First-principles data

Measurements on unstrained HfRh3 (Cu3Au type, Pm-3m) find a band gap of 0 eV (a metal, no gap). Calculations on L12 HfRh$_3$ (-2.4% biaxial strain in the (001) plane) with r²SCAN+SOC yield a calculated band gap of 0.00 eV.
Calculations on BaCaSn$_2$O$_6$ (space group P4mm) (on the lattice of BaCaTi2O6) with SCAN yield a calculated band gap of 2.58 eV.
With DFT (PBE), we obtain for a free-standing 2D crystal of V$_2$ZrTiS$_8$ a calculated band gap of 0.00 eV.
With B3LYP, we obtain for Sr2TiGeO6 (space group Fm-3m) a calculated band gap of 4.73 eV.
Calculations on SnSi3O8 (space group Cmmm) with GW (G0W0 from PBE) yield a calculated band gap of 5.77 eV.
Calculations on Hf$_3$Si$_3$N$_8$ (space group R$\bar{3}$m) with hybrid DFT (HSE06) yield a calculated band gap of 2.48 eV.
With DFT (PBE), we obtain for NiAuIn (space group P6$_3$/mmc) a calculated band gap of 0.00 eV.
Calculations on Cd$_3$SnTe$_4$ (space group P4/mmm) with revPBE yield a calculated band gap of 0.00 eV.
Experimentally, unstrained LiNbO3 (trigonal, R3c) has a band gap of 4.2 eV (single crystal). Calculations on paraelectric lithium niobate (+1% biaxial strain in the (0001) plane) with MS2 yield a calculated band gap of 2.61 eV.
When unstrained BeO (P63mc) is measured, the band gap is 10.6 eV. Calculations on wurtzite beryllium oxide (space group P6$_3$mc) (+2.4% biaxial strain in the (10-10) plane) with GW (G0W0 from LDA) yield a calculated band gap of 10.10 eV.
With DFT (r2SCAN), we obtain for a two-dimensional crystal of NbWTe4 (+1% biaxial strain in its plane) a calculated band gap of 0.00 eV.
Calculations on NaMgF3 (space group Pnma) (+2.25% biaxial strain in the (001) plane) with PBEsol0 yield a calculated band gap of 9.80 eV.
Measurements on unstrained RuAs2 (Pnnm) find an optical gap of 0.8 eV (300 K, direct, approximate). With GW (G0W0 from PBE), we obtain for marcasite-type ruthenium diarsenide (-1.5% uniaxial strain along [010]) a calculated band gap of 0.82 eV.
Calculations on CoPt$_2$NiAl$_4$ (space group Amm2) (+4.5% biaxial strain in the (001) plane, other dimensions held) with DFT (PBEsol) yield a calculated band gap of 0.00 eV.
With HSE06@PBE, we obtain for CdZnS$_2$ (space group P3m1) (+4.5% biaxial strain in the (11-20) plane, other dimensions held) a calculated band gap of 1.96 eV.
Calculations on InGaPSb (space group P3m1) (at 6 GPa) with SCAN yield a calculated band gap of 0.46 eV.
Calculations on Cr$_2$Fe$_2$C (space group P4/mmm) (+2% uniaxial strain along [001]) with DFT (PBE) (remark: doubtful) yield a calculated band gap of 0.00 eV.
Calculations on W2MoO9 (space group Cmmm) (-1.5% uniaxial strain along [010]) with HSE06@PBE yield a calculated band gap of 1.87 eV.
With HSEsol, we obtain for SnSiO$_4$ (space group P$\bar{4}$2$_1$m) a calculated band gap of 3.51 eV.
When SnS2 (phase not stated) is measured, the band gap is 2.18 eV (bulk). Calculations on tin disulfide (space group Fd$\bar{3}$m) with PBE+D3(BJ) yield a calculated band gap of 1.10 eV.
As measured, SnSe2 (P-3m1) has a band gap of 1.0 eV (1T layered hexagonal (trigonal), optical absorption). With hybrid DFT (HSE06), we obtain for CdI2-type tin diselenide a calculated band gap of 0.96 eV.
With hybrid DFT (HSE06), we obtain for SnGe$_3$ (space group P3m1) a calculated band gap of 0.00 eV.
With r²SCAN+rVV10, we obtain for GaB5N4P2 (space group Amm2) a calculated band gap of 0.00 eV.
Calculations on VMoSe$_3$S (space group P3m1) (at 3 GPa) with PBE+D3(BJ) yield a calculated band gap of 0.00 eV.